Benchmark for CuP2O6 (C2/c)

Volume. Calculations give 11.64 Å³/atom with r2SCAN+U+rVV10 and 11.96 Å³/atom with r2SCAN meta-GGA. Measurements give 11.86 Å³/atom (diffraction).